Simulation summary

chalcopyrite AlCuSe2, +3% biaxial strain in the (100) plane by r2SCAN -> theoretical smallest direct gap 1.400 eV [measured: unstrained AlCuSe2 (I-42d): band gap = 2.67 eV (295 K)]
S2Sn (space group R-3m), at 4 GPa by r2SCAN+D3(BJ) -> theoretical smallest direct gap 1.927 eV [measured: S2Sn (CdI2 type (C6), P-3m1) at ambient pressure: smallest direct gap = 2.88 eV (direct transition, optical absorption)]